First-principles data

- AlBNAs (space group P-6m2): MACE-MPA-0+D3(BJ) (machine-learned potential) (remark: doubtful: it relaxed to a cell whose proportions differ from the given one's by over 8%) lowest optical phonon frequency at Γ (imaginary shown as negative) -275.8 cm^-1
- ZnHg2S2Se (space group P3m1), -3% [1-100] uniaxial strain, lateral dimensions fixed: PET-OMat-S (machine-learned potential) lowest optical phonon frequency at Γ (imaginary shown as negative) 22.43 cm^-1
- BSb, sheet, +1% biaxial strain in its plane: SevenNet-0 (machine-learned potential) lowest optical phonon frequency at Γ (imaginary shown as negative) 110.0 cm^-1
- Al6WTi (space group P4/mmm), under biaxial strain of -2.4% in the (001) plane: r²SCAN lowest optical phonon frequency at Γ (imaginary shown as negative) 142.6 cm^-1
- Al2W3Ti3C4 (space group P3m1): PET-OMat-S (machine-learned potential) lowest optical phonon frequency at Γ (imaginary shown as negative) 54.84 cm^-1
- Cu3TeS3Cl (space group R3m): PBE lowest optical phonon frequency at Γ (imaginary shown as negative) 54.18 cm^-1
- Bi3SbSe3Te3 (space group R3m): PBE+D3(BJ) lowest optical phonon frequency at Γ (imaginary shown as negative) 21.04 cm^-1
- cubic BAs (space group F-43m), +2.25% [001]/[110] shear strain: PBEsol lowest optical phonon frequency at Γ (imaginary shown as negative) 681.2 cm^-1, average electronic part of the relative permittivity 9.891, orientationally averaged refractive index in the long-wavelength limit 3.145; vs observed: unstrained BAs (F-43m): refractive index = 3.02 (single crystal, at 778 nm, Brewster angle)
- BiNaO2 (space group R-3m): PBE lowest optical phonon frequency at Γ (imaginary shown as negative) -32.78 cm^-1
- HgCd2MgSe4 (space group Pmm2): MACE-MPA-0 (machine-learned potential) lowest optical phonon frequency at Γ (imaginary shown as negative) 25.85 cm^-1
- Hg2Cd2S3Se (space group P3m1): PBE lowest optical phonon frequency at Γ (imaginary shown as negative) 22.21 cm^-1
- PtNi3Cu2Al4 (space group P3m1): EAM (force field) lowest optical phonon frequency at Γ (imaginary shown as negative) 35.95 cm^-1